First-principles data

formula & space group & system & method & remark & result & measured \\
\hline
monoclinic PbSn$_5$S$_6$ & C2/m, monoclinic & - & PBEsol & without LO-TO splitting & maximum zone-center phonon frequency (no LO-TO splitting) 228 cm⁻¹ & - \\
monoclinic Mg$_3$PBrI$_2$ & Pm, monoclinic & - & PBEsol & - & formation energy -1.0 eV atom⁻¹ & - \\
hexagonal RbCaAt$_3$ & P6$_3$/mmc, hexagonal & - & PET-MAD-S 1.6 (machine-learned potential) & - & Hill shear modulus 4.92 GPa; isotropic Young's modulus in the Voigt–Reuss–Hill (VRH) scheme 12.73 GPa; elastic tensor component C$_{11}$ 22.34 GPa; elastic tensor component C$_{12}$ 5.90 GPa; elastic tensor component C$_{13}$ 3.32 GPa; elastic tensor component C$_{33}$ 22.34 GPa & - \\
tetragonal ordered In$_{0.4}$Ga$_{0.4}$Al$_{0.2}$As & I$\bar{4}$m2, tetragonal & cell parameters taken from In$_2$Ga$_2$AlSb$_5$ & r2SCAN & - & average nearest-neighbor distance 2.706 Å; average distance from the As site to its 4 nearest neighbors 2.734 Å & - \\
trigonal Mg$_2$Al$_2$S$_3$Te$_2$ & P$\bar{3}$m1, trigonal & - & HLE17 & - & m$_e$* 0.41 m0 & - \\
enargite (Cu$_3$AsS$_4$) & - & biaxial ε$_∥$ = -0.5%, (100) plane & HSE12s & - & V/N 19 Å^3/atom & unstrained Cu3AsS4 (Pmn21): volume 18.27 Å³/atom (diffraction) \\
monoclinic As$_2$Te$_3$ & - & biaxial ε$_∥$ = -1%, (001) plane & r2SCAN+D4+SOC & - & V/N 29 Å^3/atom & unstrained As2Te3 (C2/m): volume 28.35 Å³/atom (300 K, diffraction) \\
MoPt2-type CrNi2 & Immm & - & r2SCAN-L & - & formation energy 0.0 eV atom⁻¹ & - \\
rhombohedral Y$_6$BiO$_{12}$ & R$\bar{3}$, rhombohedral & biaxial ε$_∥$ = -1.5%, (11$\bar{2}$0) plane & PBEsol & - & calculated energy band gap 0.0 eV & - \\
hexagonal Cs$_3$AgTe & P6$_3$/m, hexagonal & uniaxially strained by -1.5% along [0001], zero transverse strain & HSE06 & - & calculated energy band gap 0.0 eV & - \\
LiNbO3-type ZnTiO$_3$ & - & biaxial ε$_∥$ = -1.5%, (0001) plane & PBEsol & - & strain energy per atom 5.539 meV atom⁻¹; average in-plane stress (tensile positive) -5.851 GPa & - \\
tetragonal Ta$_2$Nb$_2$Ru & I4/mmm, tetragonal & - & HSE06 & - & average DOS within approximately ±0.2 eV of the Fermi level 0.466 states/eV per atom & - \\
orthorhombic Mn$_2$Fe$_3$ & Fmmm, orthorhombic & - & PBEsol & without LO-TO splitting & maximum zone-center phonon frequency (no LO-TO splitting) 320 cm⁻¹ & - \\
PdPtSi2 & Pmn21 & - & v2-sregTM & - & average DOS within approximately ±0.2 eV of the Fermi level 0.271 states/eV per atom & - \\
rhombohedral Y$_2$AsTe & R3m, rhombohedral & - & SevenNet-0 (machine-learned potential) & without LO-TO splitting & maximum zone-center phonon frequency (no LO-TO splitting) 172 cm⁻¹ & - \\
B19 VPt & Pmma & - & HSE06 & - & lowest ω$_{opt}$(Γ) (< 0 if imaginary) -42.60 cm⁻¹ & - \\
rhombohedral AlBN$_2$ & R3m, rhombohedral & - & LDA & - & V/N 8 Å^3/atom & - \\
LiSrZnF6 & P312 & - & HSE06 & - & average DOS within approximately ±0.2 eV of the Fermi level 0.916 states/eV per atom & - \\
tetragonal CuHg$_2$AlTe$_4$ & I$\bar{4}$2m, tetragonal & - & MACE-MPA-0 (machine-learned potential) & - & lowest ω$_{opt}$(Γ) (< 0 if imaginary) 32.88 cm⁻¹ & - \\
orthorhombic ordered Mg$_{0.5}$Cd$_{0.25}$Zn$_{0.25}$Te & Pmm2, orthorhombic & - & PET-OMAD-S (machine-learned potential) & - & bulk modulus B$_0$ 39 GPa & - \\
anticotunnite Li$_2$O & - & +0.5% axial strain in the [010] direction & PBEsol & - & static dielectric constant 14 & unstrained Li2O (Fm-3m): static permittivity 6 (at 7-15 GHz, before irradiation, microwave cavity perturbation) \\
orthorhombic V$_2$CuGa & Pmmm, orthorhombic & - & PBEsol & without LO-TO splitting & maximum zone-center phonon frequency (no LO-TO splitting) 294 cm⁻¹ & - \\
cubic TiMo$_3$ & Fm$\bar{3}$m, cubic & - & HSE06 & doubtful: it includes the strain energy of another functional's geometry & total energy with respect to the Immm structure 49.58 meV atom⁻¹ & - \\
tetragonal ScAgGa$_2$ & P4/mmm, tetragonal & - & MACE-MPA-0 (machine-learned potential) & - & formation energy -0.4 eV atom⁻¹ & - \\
hexagonal MoP & P$\bar{6}$m2, hexagonal & biaxial ε$_∥$ = -1%, (11$\bar{2}$0) plane & HSE06 & - & average DOS within approximately ±0.2 eV of the Fermi level 0.290 states/eV per atom; mean magnitude of the group velocity on the Fermi surface 7.845 10⁵ m/s; strain energy per atom 4.852 meV atom⁻¹; average in-plane stress (tensile positive) -5.531 GPa & - \\
LaYTl2TeS3 & Pm & - & PBEsol & - & v$_L$ (polycrystal) 3.015 km s⁻¹; transverse sound velocity v$_t$ of the polycrystalline aggregate 1.714 km s⁻¹; elastic-constant Debye temperature T$_D$ 184.8 K & - \\
NH$_4$Cl phase III & - & - & r2SCAN & - & calculated energy band gap 5.7 eV & - \\
triclinic HfTa$_2$Nb$_2$ & P$\bar{1}$, triclinic & - & PBEsol & - & unit-cell parameter a 2.900 Å; cell parameter along the b axis 4.644 Å; lattice constant c 7.240 Å; calculated density 13.20 g/cm³; average nearest-neighbor distance 2.830 Å; average distance between Hf and its 14 nearest neighbours 3.075 Å & - \\
Nb2W5 & R-3m & +1% biaxial strain in the (0001) plane & LDA & - & average DOS within approximately ±0.2 eV of the Fermi level 0.399 states/eV per atom & - \\
tetragonal CsRbGeBr$_4$ & I4mm, tetragonal & - & r2SCAN & - & V/N 38 Å^3/atom & - \\
orthorhombic Ca$_2$Mn$_3$AgGe$_4$ & C222, orthorhombic & - & r2SCAN & - & average DOS within approximately ±0.4 eV of the Fermi level 0.433 states/eV per atom; spin polarisation of the electronic states near the Fermi level -25.82 %; largest atomic spin magnetic moment 4.061 Bohr magnetons; CaAg$_2$Ge$_2$–CaMn$_2$Ge$_2$ mixing energy (I4/mmm endmembers as reference) 1.674 meV atom⁻¹ & - \\
tetragonal ZnTl$_2$Se$_4$ & I$\bar{4}$2m, tetragonal & - & PBEsol & - & elastic tensor component C$_{44}$ 22.93 GPa; Hill-averaged Poisson ratio 0.282; v$_L$ (polycrystal) 2.744 km s⁻¹; transverse sound velocity v$_t$ of the polycrystalline aggregate 1.512 km s⁻¹; elastic-constant Debye temperature T$_D$ 166.0 K & - \\